{"compound": "GaAl2Sb3", "space_group": "Imm2", "method": "PBEsol", "volume [Å³/atom]": 29.1}
{"compound": "Se", "space_group": "C2/m", "system": "at 4.5 GPa", "expt.": "Se (P21/c) at ambient pressure: volume 28.47 Å³/atom (173 K, diffraction)", "method": "r2SCAN", "volume [Å³/atom]": 21.4}
{"compound": "Ti3Mo3Co7", "space_group": "R3m", "method": "EAM (force field)", "volume [Å³/atom]": 13.8}
{"compound": "α-quartz silica", "space_group": "P3121, trigonal", "expt.": "volume 12.58 Å³/atom (diffraction)", "method": "PBEsol", "volume [Å³/atom]": 12.9}
{"compound": "Co2ZrSi2", "space_group": "I4/mmm, tetragonal", "system": "-0.75% uniaxial strain parallel to [110]", "method": "SevenNet-0 (machine-learned potential)", "volume [Å³/atom]": 13.6}
{"compound": "elpasolite cesium sodium yttrium chloride", "expt.": "volume 30.97 Å³/atom (diffraction)", "method": "vdW-DF2", "volume [Å³/atom]": 32.3}
{"compound": "NiCu2", "space_group": "I4/mmm, tetragonal", "method": "MEAM (force field)", "volume [Å³/atom]": 11.5}
{"compound": "La3VIn4", "space_group": "Cmcm", "method": "PBE", "volume [Å³/atom]": 28.9}